First-principles data

According to SevenNet-l3i5 (machine-learned potential), Pb2TiSnO6 (Pmm2) (-1.5% biaxial strain in the (001) plane) has an average volume per atom of 14.5 Å³/atom.
According to DFT (r2SCAN), SnPb (I4̄m2) has a DOS within ~0.2 eV of E_F of 0.512 states/eV per atom and a ⟨v_F⟩ of 12.54 10⁵ m/s.
At the DFT (r2SCAN) level, a freestanding sheet of Bi₂Br₃I₃ (+2.4% in-plane uniaxial strain perpendicular to the shortest lattice vector) (remark: doubtful) shows a CBM depth below vacuum of 4.07 eV.
According to rev-vdW-DF2, GeMoS₄ (Imma) has a DOS within ~0.4 eV of E_F of 0.449 states/eV per atom.
At the DFT (PBE) level, GaInSeTe (Fmmm) shows an average volume per atom of 29.2 Å³/atom.
At the GFN1-xTB (tight binding) level, bcc wolfram shows a G_Hill of 135.0 GPa, a Hill Young's modulus E_H of 349.7 GPa, an elastic tensor component C11 of 420.8 GPa, an elastic tensor component C12 of 215.3 GPa, an elastic tensor component C44 of 162.2 GPa and a polycrystalline Poisson's ratio ν (Hill average) of 0.295. Experiment gives W (Im-3m) a shear modulus of 160.6 GPa (bcc), a Young's modulus of 406 GPa, a C11 of 501 GPa (cubic, single crystal, 293 K), a C12 of 204.4 GPa (bcc, 298 K), a C44 of 151 GPa (bcc, single crystal, 298 K) and a Poisson's ratio of 0.28 (bcc).
At the DFT (PBE) level, AgIr (P6̄m2) shows a formation energy from the elements of 0.37 eV/atom.
At the PBE+D3(BJ) level, CuHFCl (R3m) (biaxial ε_∥ = +2%, (0001) plane) shows a m_e* of 0.36 m0.
At the PET-OMAD-S+D3(BJ) (machine-learned potential) level, MoWS₄ (P6̄m2) (uniaxial ε_[0001] = +1.5%, ε_⊥ = 0) shows an E_strain of 1.065 meV per atom and a uniaxial stress (tension positive) of 1.335 GPa.
According to DFT (PBE), ZnBe₃O₄ (I4̄2m) has a calculated E_gap of 4.49 eV.
At the DFT (LDA) level, SnHf₃O₈ (P4̄m2) shows a calculated E_gap of 2.71 eV.
At the DFT (PBEsol) level, silicon(IV) oxide (SiO₂) (Cc) (-1.5% strain applied along the [100] axis) (remark: doubtful) shows a cell length b of 8.826 Å and a c-axis lattice parameter of 8.449 Å. When SiO2 (Cc) is measured, a = 18.49, b = 4.991 Å (single crystal, single-crystal X-ray diffraction, on the paper's own axes).
At the DFT (PBE) level, Ru₂Ni (P3̄m1) (remark: doubtful: it includes the strain energy of another functional's geometry) shows a formation energy from the elements of 0.15 eV/atom.
At the PET-OMAD-S (machine-learned potential) level, SnPbSSe (C2) shows a formation energy from the elements of -0.49 eV/atom.
At the vdW-DF2 level, SnTiZn₂O₆ (R3) (remark: doubtful) shows a hole effective mass m_h* harmonically averaged over directions of 2.918 m0.
At the DFT (LDA) level, Cd2SeTe (P3m1) (remark: doubtful: the gap is so narrow that the bands may be crossed or inverted) shows a calculated E_gap of 0.09 eV.
At the DFT (PBEsol) level, Co₆ScAsP₃ (P6̄m2) (remark: doubtful: it includes the strain energy of another functional's geometry) shows a formation energy from the elements of -0.77 eV/atom.
At the GFN1-xTB (tight binding) level, AlB5N6 (P-62m) (-1.5% uniaxial strain along [1-100]) shows a calculated direct band gap of 2.230 eV.
At the DFT (PBE) level, PbHfBa₂O₆ (P4/mmm) (-1.2% strain applied along the [001] axis) shows an average volume per atom of 15.4 Å³/atom.
According to DFT (PBEsol), Al₅Cu₂NiRh₂ (C2/m) (-0.8% strain applied along the [010] axis) has a distance from Rh to its farthest first-shell neighbor of 3.042 Å and an average transverse strain of 0.214 %.
According to rev-vdW-DF2, lead monosulfide (PbS) (Cmcm) has a calculated E_gap of 1.06 eV. As measured, PbS (Fm-3m) has a band gap of 0.41 eV (direct).
According to DFT (PBE), PtZrSi (Pnma) has an average volume per atom of 16.5 Å³/atom. When PtZrSi (Pnma) is measured, the volume is 16.17 Å³/atom (295 K, diffraction).
According to DFT (PBEsol), Cs2SiS4 (C2/m) has a m_e* of 3.13 m0.
At the r2SCAN+D4 level, BiAlSb2Te6 (R3m) (+2.4% biaxial strain in the (0001) plane, other dimensions held) shows a calculated direct band gap of 0.650 eV.